Lattice constant c, by material and method

YCuOSe (P4/nmm): experiment: 8.743 Å | calculated: r2SCAN 8.739 Å; PBEsol 8.586 Å; HSE06 8.782 Å
CsErS2 (R-3m): experiment: 24.017 Å | calculated: PBEsol 23.55 Å
Ba3Y4O9 (R3): experiment: 25.187 Å (293 K, X-ray and neutron powder diffraction) | calculated: PBEsol 25.28 Å; HSE06 25.4 Å; r2SCAN 25.44 Å
LaNiSb (P63/mmc): experiment: 8.396 Å (X-ray powder diffraction) | calculated: r2SCAN 8.535 Å; PBEsol 8.332 Å